Computed values

YWAs3 (#11)
functional: SCAN+rVV10
calculated VBM–CBM gap: 0.00 eV

ordered Cr3Sn0.5Si0.5 (#147)
functional: DFT-HSE06
calculated VBM–CBM gap: 0.00 eV

Bi2OS2 (P4/nmm), at 2 GPa
functional: HSE12s
calculated VBM–CBM gap: 1.20 eV
experiment: Bi2OS2 (tetragonal layered, CeOBiS2 type, P4/nmm) at ambient pressure: band gap = 0.99 eV (powder, diffuse reflectance)

ordered Sn0.25Ge0.5Si0.25Se2 (#81), -1% (100) biaxial strain
functional: WC
calculated VBM–CBM gap: 1.70 eV

Cd5ZnS3Se3 (P3m1)
functional: DFT-PBEsol
calculated VBM–CBM gap: 0.62 eV

RbCoGaF6 (#162)
functional: DFT-PBEsol
calculated VBM–CBM gap: 0.00 eV

BaLaPSe (#160)
functional: DFT-r2SCAN
calculated VBM–CBM gap: 1.18 eV

Ga3AlPAs3 (Pmm2), on the lattice of Ga3AlPSb3
functional: GW (G0W0 from HSE06)
calculated VBM–CBM gap: 0.70 eV

MgRuCuZn (#47)
functional: DFT-HSE06
calculated VBM–CBM gap: 0.00 eV

Hf4ZrS6Se4 (P3m1), at 0.5 GPa
functional: HSE06+D3
calculated VBM–CBM gap: 1.23 eV

Pb2SnHgTe4 (Cmmm)
functional: DFT-r2SCAN
calculated VBM–CBM gap: 0.00 eV

Ca3Sc2O6 (#139)
functional: DD-PBE0
calculated VBM–CBM gap: 5.06 eV